DFT results

MnCr₂TiO₆ (R3, No. 146); r2SCAN+U; net moment 0.10 μB/atom
ScMgGe (P6̄2m, No. 189); r²SCAN; net moment 0.32 μB/atom
Tl₃U₂PuSe₆ (C2/m, No. 12); r2SCAN+rVV10; net moment 0.92 μB/atom
ZrNbCo (Fmmm, No. 69); r²SCAN; net moment 0.00 μB/atom
NaCaHgF₆ (P4₂nm, No. 102); r²SCAN; net moment 0.00 μB/atom
NaMnCl₄ (C2/c, No. 15); r2SCAN+U+rVV10; net moment 0.00 μB/atom
Mg₂MnMoO₆ (P1, No. 1); r2SCAN+U; net moment 0.50 μB/atom
MnCo3 (Pmmn); r²SCAN; net moment 2.23 μB/atom; vs measured: Co0.75Mn0.25 (alloy, Fm-3m): saturation moment per atom 0.5 μB (magnetisation)
Co₂NiPt₉ (P4/mmm, No. 123); r²SCAN; net moment 0.65 μB/atom
SrCuF₄ (Cmc2₁, No. 36); r2SCAN+U; net moment 0.00 μB/atom
YMnSb₃ (Pbcm, No. 57); r²SCAN; net moment 0.64 μB/atom
SrCuPu₂N₄ (Cmcm, No. 63); r²SCAN; net moment 0.88 μB/atom
ScMnPt2 (I4/mmm); r²SCAN; net moment 1.12 μB/atom
WCrRhIr (Pmmm, No. 47); r²SCAN; net moment 0.00 μB/atom
CaY₂Al (P4/mmm, No. 123); r²SCAN; net moment 0.20 μB/atom
C₆H₁₈Cl₄CoN₂ (P1̄, No. 2); r2SCAN+rVV10; net moment 0.10 μB/atom
Y₄Mg₃Ga (P4/mmm, No. 123); r²SCAN; net moment 0.10 μB/atom
Zr₂Fe₂Ge₂C (C2/m, No. 12); r²SCAN; net moment 0.00 μB/atom
LiV₂O₃(PO₄) (P2₁, No. 4); r2SCAN+U; net moment 0.18 μB/atom
Hf3Fe4As4 (Pm); r²SCAN; net moment 0.00 μB/atom
Y₂MoCoSi₂C (Cm, No. 8); r²SCAN; net moment 0.00 μB/atom
MgCoIn₂ (Imm2, No. 44); r²SCAN; net moment 0.00 μB/atom
Ba2Cu3RhF12 (R-3m); r²SCAN; net moment 0.11 μB/atom
Ra₃Ni₂H₁₂ (P3̄m1, No. 164); r²SCAN; net moment 0.00 μB/atom